Experiment gives Ni0.5Mn0.5Al (alloy, Pm-3m) a saturation moment per atom of 0.385 μB (4 K, vibrating sample magnetometry). Calculations on Al2MnNi (space group P4/mmm) with PBE+D2 yield a net spin moment of 0.54 μ_B/atom.
With r²SCAN, we obtain for Ti6AlInC2 (space group Pmma, no. 51) (m/n superlattice, m = 2, n = 2) (remark: doubtful: it includes the strain energy of another functional's geometry) a formation enthalpy of -0.68 eV per atom.